Simulation summary

HSE06 hybrid DFT run on Cu5ZrSb (space group P4/mmm) finished: theoretical energy gap = 0.0 eV
PBEsol+SOC run on NiNa2O2 (space group R-3m) finished: theoretical energy gap = 0.0 eV
MS2 run on ScNiAl2 (space group Cmcm) finished: theoretical energy gap = 0.0 eV
HSE06 hybrid DFT run on NaAu3SnTe4 (space group P-43m) finished: theoretical energy gap = 0.0 eV
HSE06 hybrid DFT run on TiZr4WN6 (space group P4mm) finished: theoretical energy gap = 0.0 eV
mBEEF run on Bi2Sr4O (space group I4mm) finished: theoretical energy gap = 1.3 eV
DD-PBE0 run on half-Heusler RhHfAs finished: theoretical energy gap = 0.7 eV
revTPSS run on B3 AlSb finished: theoretical energy gap = 1.2 eV [measured: band gap 1.6 eV]
GGA-PBEsol run on Al5C3N (space group P63mc), +0.5% uniaxial strain along [11-20] finished: theoretical energy gap = 0.7 eV [measured: unstrained Al5C3N (alloy, P63/mmc): band gap 2.2 eV]
LC-ωPBE run on Sb2Se2Te (space group R3m), +2.4% uniaxial strain along [1-100], other dimensions held finished: theoretical energy gap = 4.5 eV
HSEsol run on Pd9AlIn2 (space group Immm), +1.6% biaxial strain in the (001) plane finished: theoretical energy gap = 0.0 eV
HSE06 hybrid DFT run on ordered TiRhAs0.5P0.5 (space group P-4m2) finished: theoretical energy gap = 1.6 eV